Simulation summary

BiInO₃ (space group #148) / vdW-DF3-opt2 / cell volume per atom: 14.6 Å^3/atom [expt.: BiInO3 (Pna21): volume 13.99 Å³/atom (diffraction)]
CaSnTe₂ (space group #227) / r²SCAN+rVV10 / cell volume per atom: 32.4 Å^3/atom
scheelite-type KTcO₄ / r²SCAN+rVV10 / cell volume per atom: 16.2 Å^3/atom [expt.: volume 16.99 Å³/atom (diffraction)]
Ba₇BiCu₄Ir₄O₂₄ (space group #1) / r²SCAN+U / cell volume per atom: 13.4 Å^3/atom
Nb₄PtZn₂ (space group #65) / DFT-r2SCAN / cell volume per atom: 16.3 Å^3/atom
Ca2NiRu2 (space group R-3m) / DFT-PBEsol / cell volume per atom: 25.1 Å^3/atom
RbSnBr2Cl (space group Pnma) / DFT-HSE06 / cell volume per atom: 36.0 Å^3/atom
CsHf₂As₃ (space group #164) / r²SCAN+rVV10 / cell volume per atom: 25.2 Å^3/atom
Ni₂₃OsO₂₄ (space group #164) / r²SCAN+U / cell volume per atom: 9.2 Å^3/atom
GaN (space group P42/mnm) / DFT-HSE06 / cell volume per atom: 11.9 Å^3/atom [expt.: GaN (P63mc): volume 11.52 Å³/atom (diffraction)]
Ni20InSn2B6 (space group Fm-3m) / DFT-r2SCAN / cell volume per atom: 10.2 Å^3/atom
CsBaAu2Sb2 (space group P-3m1) / r²SCAN+rVV10 / cell volume per atom: 33.8 Å^3/atom
NiTi₇O₁₆ (space group #11) / DFT-r2SCAN / cell volume per atom: 11.2 Å^3/atom
Tc4GeAs6Te (space group Pm) / DFT (LDA) / cell volume per atom: 17.4 Å^3/atom
Mg₄Zn₄As₂Te₃Se₂ (space group #160) / r²SCAN+rVV10 / cell volume per atom: 22.7 Å^3/atom
YGe (space group I41/amd) / DFT-r2SCAN / cell volume per atom: 22.8 Å^3/atom
Cd₃Te₂Cl₂ (space group #137) / r²SCAN+rVV10 / cell volume per atom: 30.1 Å^3/atom
PdPtAl₄ (space group #123) / DFT-r2SCAN / cell volume per atom: 17.1 Å^3/atom
Zn₃Ga₈O₃N₈HF (space group #31) / HSE06+D3 / cell volume per atom: 11.1 Å^3/atom
HfSiTe₄ (space group #36) / vdW-DF-cx / cell volume per atom: 27.8 Å^3/atom
Cu₃Ti₂Ta₂O₁₂ (space group #201) / r²SCAN+U / cell volume per atom: 10.8 Å^3/atom
V5O8(PO4)3 (space group P-4) / DFT-HSE06 / cell volume per atom: 13.2 Å^3/atom
RaIrGa₄ (space group #51) / DFT-PBEsol / cell volume per atom: 21.5 Å^3/atom
In₂S₃ (space group #206) / r²SCAN+rVV10 / cell volume per atom: 22.8 Å^3/atom [expt.: In2S3 (R-3c): volume 21.83 Å³/atom (diffraction)]